When wurtzite CuCl in P63mc is calculated with SevenNet-l3i5+D3(BJ) (machine-learned potential), the volume is 18.8 A^3/atom. In experiments on it, the volume is 21.25 Å³/atom (diffraction).
We ran PBEsol on SnTi₂O₆ in C222, No. 21 and found that its volume is 20.9 A^3/atom.
We ran PBE+D3(BJ) on CuCdS₂ in P3m1, No. 156 and found that its electronic density of states near the Fermi level (within about 0.2 eV) is 0.545 states/eV per atom.
We ran PBEsol on an atomically thin sheet of InBr₃ and found that its CBM effective mass is 0.58 m_e.
We ran rev-vdW-DF2 on LiPS₃ in C2/m, No. 12 and found that its calculated energy gap is 1.71 eV.
When an atomically thin sheet of YCl₃ is calculated with HSE06, the valence band maximum below the vacuum level is 9.36 eV.
We ran PBE on an atomically thin sheet of Hf₂N₂ClBr (remark: doubtful) and found that its E_vac − E_CBM is 4.17 eV.
We ran SevenNet-l3i5 (machine-learned potential) on SnSi₅Ge₆ in P3m1, No. 156 (+1.5% (0001) biaxial strain) and found that its volume is 23.7 A^3/atom.